Simulation summary

Crystal  Space group  Case  Functional  Remark  Result  experimental value
ordered Cd$_{0.6}$Zn$_{0.4}$Se  R3m, rhombohedral  +1.5% (11$\bar{2}$0) biaxial strain, out-of-plane dimension fixed  DFT-PBEsol  -  hole mass (harmonic mean over directions) 0.165 m_e; energy relative to the unstrained cell 4.015 meV/atom; mean in-plane stress, positive in tension 1.837 GPa  -
B$_2$NP  Cmm2, orthorhombic  -  PBEsol0  -  calculated smallest direct gap 2.614 eV  -
TaFeGe  Pnma  -  DFT-PBE  -  energy of formation -0.31 eV/atom  -
PbGe$_3$  P$\bar{6}$m2, hexagonal  -  PET-OMat-S (machine-learned potential)  -  energy of formation 0.17 eV/atom  -
SrZrAu2Ga2  Imm2  at 0.5 GPa  DFT-PBE  -  density of states within about 0.2 eV of the Fermi level 0.605 states/eV per atom  -
HfP$_2$S$_6$  Fdd2, orthorhombic  -  MACE-MPA-0 (machine-learned potential)  -  shear modulus (Hill average) 4.53 GPa; Young's modulus (Hill average) 11.78 GPa; Poisson's ratio (Hill average) 0.300; longitudinal speed of sound in a polycrystal 2.379 km/s; transverse speed of sound in a polycrystal 1.271 km/s; elastic Debye temperature 138.4 K  -
ZnSiN2  P3m1  -0.75% biaxial strain in the (0001) plane  vdW-DF-cx  -  volume 10.5 Å³/atom  -
rhombohedral FeF3  R-3c  -  DFT-PBEsol  -  largest spin moment on one atom 4.004 μB  ordered moment = 4.45 μB (rhombohedral, for Fe, neutron diffraction)
Al3GaSe6  R3  -  MACE-MPA-0+D3(BJ) (machine-learned potential)  -  bulk modulus 77 GPa  -
NiCuAl$_2$  R3m, rhombohedral  fixed NiAgAl$_2$ cell  DFT-PBE  -  resistivity times mean free path, ρλ (along c) 11.49 10⁻¹⁶ Ω m²  -
Ni4N  P-43m  -1% biaxial strain in the (001) plane  DFT-PBEsol  -  volume 10.3 Å³/atom  -
Ag$_2$GaAlO$_4$  P$\bar{3}$m1, trigonal  -  DFT-PBEsol  -  calculated smallest direct gap 2.284 eV  -
Ca$_2$TiSnO$_6$  P4mm, tetragonal  -  SCAN  doubtful: it includes the strain energy of another functional's geometry  energy of formation -2.92 eV/atom  -
RuN  F-43m  -  DFT-PBEsol  without LO-TO splitting  top optical phonon 568 cm-1  -
PbGeO3  Pm-3m  -  DFT-PBEsol  -  volume 11.3 Å³/atom  PbGeO3 (R-3): volume = 17.08 Å³/atom (293 K, diffraction)
YCl$_3$  P6$_3$/m, hexagonal  uniaxial strain ε = -1.6% along [0001]  DFT-PBEsol  -  energy relative to the unstrained cell 0.585 meV/atom; uniaxial stress, positive in tension -0.554 GPa  -
SnPbSSe  R3m, rhombohedral  -  DFT-PBE  -  volume 27.5 Å³/atom  -
Al$_8$AsP$_3$Sb$_4$  R3m, rhombohedral  uniaxial strain ε = +2% along [11$\bar{2}$0]  SevenNet-0 (machine-learned potential)  -  energy relative to the unstrained cell 1.899 meV/atom; uniaxial stress, positive in tension 1.204 GPa  -
Hf$_7$V  P$\bar{6}$m2, hexagonal  under biaxial strain of -1% in the (0001) plane  DFT-PBEsol  doubtful  strain normal to the (0001) plane 0.898 %  -
BeCdNF  P3m1, trigonal  at p = 5 GPa  DFT-PBEsol  -  lattice constant a 3.371 Å; lattice constant c 5.329 Å; density 4.890 g/cm³; mean distance to the nearest neighbour 1.788 Å  -
Sc$_2$InP$_3$  P$\bar{6}$m2, hexagonal  fixed Sc$_2$GaP$_3$ cell  DFT-r2SCAN  -  calculated band gap 0.00 eV  -
O3-type NaCrS2  R-3m  -3% biaxial strain in the (0001) plane  B3LYP  -  net moment 0.75 μB/atom  -
LaBi$_2$O$_4$Cl  P4/mmm, tetragonal  [110]–[001] shear strain: +2.25%  PBEsol+D3(BJ)  doubtful  hole mass (harmonic mean over directions) 0.979 m_e  -
In3SbP2  I-4m2  -1.5% biaxial strain in the (110) plane  LDA+SOC  without LO-TO splitting  top optical phonon 312 cm-1  In3SbP2 (alloy, F-43m): highest zone-centre phonon = 295 cm⁻¹ (film, room-temperature Raman scattering)
GaSe  -  isolated sheet, uniaxial strain of +1.5% parallel to the shortest primitive vector, no Poisson relaxation  DFT-r2SCAN  -  ionization energy 6.01 eV  -
fluorite-type SrCl$_2$  Fm$\bar{3}$m, cubic  -  DFT-PBE  -  static permittivity 8.6  static permittivity = 9.2 (fluorite, 298 K)
Mn2STe  R3m  +2.25% shear strain between [0001] and [11-20]  DFT-PBE  -  mean distance to the nearest neighbour 2.495 Å; shortest distance from S to its first shell of neighbours 2.400 Å; longest distance from S to its first shell of neighbours 2.490 Å  -
Ca$_3$VO$_4$F  I4/mcm, tetragonal  -  PBE+U  -  volume 13.2 Å³/atom  -
ZrRuN  Pmn2$_1$, orthorhombic  -  DFT-r2SCAN  doubtful: it includes the strain energy of another functional's geometry  energy of formation -0.68 eV/atom  -
Lu4P2O3  P-6m2  -  SevenNet-0+D3(BJ) (machine-learned potential)  -  volume 16.8 Å³/atom  -
full-Heusler VFe$_2$Al  -  uniaxial strain ∥ [001]: -4.5%, transverse dimensions constant  DFT-r2SCAN  -  energy relative to the unstrained cell 36.67 meV/atom; uniaxial stress, positive in tension -24.37 GPa  -
Ta$_2$Mo$_4$CN$_5$  P3m1, trigonal  under biaxial strain of +2% in the (0001) plane  DFT-PBEsol  -  calculated band gap 0.00 eV  -